Simulation summary

Compound & Space group & Case & Theory & Remark & V/N [Å3/atom] & experiment \\
\hline
C$_6$H$_{14}$O$_5$ & C2 & under 3 GPa & HSE06+D3 & - & 6.7 & - \\
WC-type NTa & - & -3.6% equibiaxial strain in (10$\bar{1}$0) & MACE-MPA-0 (machine-learned potential) & - & 10.4 & unstrained NTa (P-6m2): volume = 10.78 Å³/atom (diffraction) \\
Te$_3$W & Cmcm & - & vdW-DF-cx & - & 25.1 & - \\
Y6Cu6InGe2 & C2/m & at 10 GPa & PET-OMat-S (machine-learned potential) & - & 18.1 & - \\
Ca$_4$O$_8$SiTi & Cmmm & - & rigid-ion Morse (force field) & - & 11.7 & - \\
CrReO6 & P4/mmm & - & DFT-r2SCAN & - & 12.6 & - \\
Cd$_2$SnTe$_5$Zn$_2$ & P1 & ordered Cm structure with 37% unlike-atom pairs & PET-MAD-S 1.6 (machine-learned potential) & - & 33.7 & - \\
InSbTe$_2$ & P4/mmm & - & DFT-PBEsol & - & 29.9 & - \\
Heusler AlNbRu$_2$ & - & - & PET-OMat-S (machine-learned potential) & - & 14.9 & volume = 14.43 Å³/atom (diffraction) \\
C12H14Cl4N4O2Pt & P-1 & at 1.5 GPa & rVV10 & - & 10.3 & C12H14Cl4N4O2Pt (P-1) at ambient pressure: volume = 11.39 Å³/atom (173 K, diffraction) \\
Al$_2$CuMnPt$_2$Ti$_2$ & P$\bar{4}$m2 & - & DFT-r2SCAN & - & 14.0 & - \\
Al$_5$NbNiRu$_5$ & I$\bar{4}$m2 & - & HSEsol+SOC & - & 13.1 & - \\
Hg$_2$Se$_2$Te$_5$Zn$_5$ & R3m & - & DFT-PBEsol & - & 28.2 & - \\
BaIr$_2$Sn$_5$ & Immm & - & DFT-PBEsol & - & 24.6 & - \\
BaClPb & R$\bar{3}$m & - & SevenNet-0+D3(BJ) (machine-learned potential) & - & 35.1 & - \\
ordered BCl$_{0.5}$Br$_{2.5}$ & Pm & under 1 GPa & rev-vdW-DF2 & - & 26.9 & - \\
Ag$_2$AlLiSc$_4$ & R$\bar{3}$m & - & r²SCAN+SOC & - & 20.0 & - \\
NpS & Fm$\bar{3}$m & +0.8% equibiaxial strain in (001) & DFT-PBEsol & - & 19.9 & - \\
Cl$_6$CsV & C2/m & - & MS-B86bl & doubtful: it relaxed to a cell whose proportions differ from the given one's by over 8% & 40.7 & - \\
AuPd$_3$Sn$_6$ & R$\bar{3}$m & - & r²SCAN+rVV10 & - & 21.9 & - \\
InMgRhZr & F$\bar{4}$3m & - & DFT (LDA) & - & 17.2 & - \\
ordered Ge$_{0.875}$Si$_{0.125}$ & P$\bar{4}$m2 & - & MACE-MPA-0 (machine-learned potential) & - & 22.9 & - \\
C$_6$H$_5$ClN$_2$O$_2$ & Pc & - & PET-MAD-S 1.6+D3(BJ) (machine-learned potential) & - & 10.7 & volume = 11.31 Å³/atom (293 K, diffraction) \\
C$_{10}$H$_4$N$_4$S$_4$ & P2$_1$/c & under 6 GPa & HSE06+D3 & - & 10.5 & C10H4N4S4 (P21/c) at ambient pressure: volume = 13.06 Å³/atom (291 K, diffraction) \\
H$_2$PbSr$_3$ & Cmcm & - & PET-OMat-S (machine-learned potential) & - & 27.8 & - \\
CoCuO$_4$ & I4$_1$md & - & PET-OMat-S (machine-learned potential) & - & 9.4 & - \\
BaGe$_2$Mn$_2$ & I4/mmm & spin polarisation off & DFT-PBEsol & - & 19.5 & - \\
ordered Ta$_{0.5}$Nb$_{0.5}$Sn$_2$ & I422 & +1.5% equibiaxial strain in (110) & DFT-PBEsol & - & 22.3 & - \\
AsGaPt$_5$ & P4/mmm & - & DFT-PBEsol & - & 15.5 & - \\
Cl$_6$FeKY & P312 & - & SevenNet-l3i5 (machine-learned potential) & - & 29.7 & - \\
CuTa2O6 & P42/mnm & - & DFT-PBEsol & - & 11.3 & - \\
Cs$_2$Cu$_2$Te$_4$Zr & C222 & -0.75% equibiaxial strain in (001) & WC & - & 31.4 & - \\